Simulation summary

Crystal; Symmetry; System; Theory; Remark; Result; observed
SiS2; Pna21; +1.5% biaxial strain in the (001) plane, other dimensions held; HSE06; -; calculated band gap 4.17 eV; -
GaB2N2P; I-4m2; -; HSE06; -; calculated band gap 1.93 eV; -
SiBr2Cl; C2/m; at 2 GPa; r2SCAN+D3(BJ); -; calculated smallest direct gap 4.812 eV; -
ZnMg3Te4; P-43m; (111) in-plane biaxial strain of +1.5%; HSE06; -; calculated band gap 2.59 eV; -
OsSi4P4; P1; +1.5% uniaxial strain along [010]; PBEsol; -; "energy relative to the unstrained cell 2.446 meV/atom; uniaxial stress, positive in tension 3.135 GPa"; -
SbTaO4; Cmc21; -; SevenNet-0+D3(BJ) (machine-learned potential); -; bulk modulus 78 GPa; -
Cs2SeF2Cl4; I4/mmm; -; r2SCAN+SOC; -; mean electron effective mass 0.93 m_e; -
Zn3CaSe4; Pm; -; HSE06; doubtful: it includes the strain energy of another functional's geometry; formation energy -1.07 eV/atom; -
GaIn2As3; Cmc2_1; -; PET-MAD-S 1.6 (machine-learned potential); -; formation energy -0.38 eV/atom; -
AuKBr2; P6_3/mmc; -; HISS+SOC; -; volume 45.2 Å³/atom; -
SnMnSr2O6; I4/m; (001) in-plane biaxial strain of -1.2%; PBEsol; -; volume 11.8 Å³/atom; -
Lu4PbBaO8; Amm2; -; HSE06; -; mean distance from Pb to its 6 nearest neighbours 2.659 Å; -
ScK2CsP2O8; P-3m1; +1.2% uniaxial strain parallel to [11-20]; PBEsol; without LO-TO splitting; highest zone-center phonon frequency 1140 cm-1; -
PtTiZrS6; P3m1; -; GW (G₀W₀@HSE06); -; calculated smallest direct gap 1.326 eV; -
AsP5; Cm; -; r2SCAN+D3(BJ)-ATM; -; mean electron effective mass 0.28 m_e; -
Ba2SiAl; R3m; -; PBEsol; -; bulk modulus 23 GPa; -
NbPt2Se3Te3; P3m1; -; BEEF-vdW; -; density of states within about 0.2 eV of the Fermi level 0.376 states/eV per atom; -
Al2BeSe4; I-4; -; PET-OMat-S (machine-learned potential); -; bulk modulus 45 GPa; -
Ru3CaB2; P6/mmm; -; PBEsol; -; bulk modulus 218 GPa; -
TaPd; P4/nmm; -; r²SCAN; -; bulk modulus 221 GPa; -
Al2Cu2NiRhHf2; P-4m2; -; LDA; -; volume 14.1 Å³/atom; -
Ga2AlSbO7; Cm; -; PBEsol; -; volume 11.9 Å³/atom; -
MnCoRhTa; I-4m2; -; PBEsol+DMFT; -; "largest lasting moment of a d shell in the paramagnet 2.220 μB; largest instantaneous moment of a d shell 2.815 μB"; -
Ti6O; P-31m; (11-20)-plane biaxial strain: +2%, cell clamped out of plane; GFN1-xTB (tight binding); -; lowest optical phonon at the zone centre (negative if imaginary) 150.1 cm⁻¹; -
InAlLa2Ba4O2; I4/mmm; -; MACE-MPA-0 (machine-learned potential); -; bulk modulus 38 GPa; -
Pd2Au3; Immm; -; MVS; -; density of states within about 0.2 eV of the Fermi level 0.288 states/eV per atom; -
Pt4Se3S; I-42m; -; HISS; -; "hole mass (harmonic mean over directions) 0.568 m_e; energy of mixing from PtS and PtSe in the P42/mmc structure 15.74 meV/atom"; -
GaRhS; Pmn2_1; -; rVV10; -; volume 17.1 Å³/atom; -
SnGe4; Imma; -; PBEsol; -; lowest optical phonon at the zone centre (negative if imaginary) 46.48 cm⁻¹; -
Cs2SeI4; I4/mmm; +2.4% biaxial strain in the (001) plane; r²SCAN; without LO-TO splitting; highest zone-center phonon frequency 136 cm-1; -
SnScIO6; P312; (0001) in-plane biaxial strain of +2.4%; PBEsol; -; lowest optical phonon at the zone centre (negative if imaginary) 60.04 cm⁻¹; -
rock-salt HfN; Fm-3m; +1.6% uniaxial strain along [111]; r²SCAN; -; volume 11.7 Å³/atom; unstrained HfN (Fm-3m): volume = 11.53 Å³/atom (diffraction)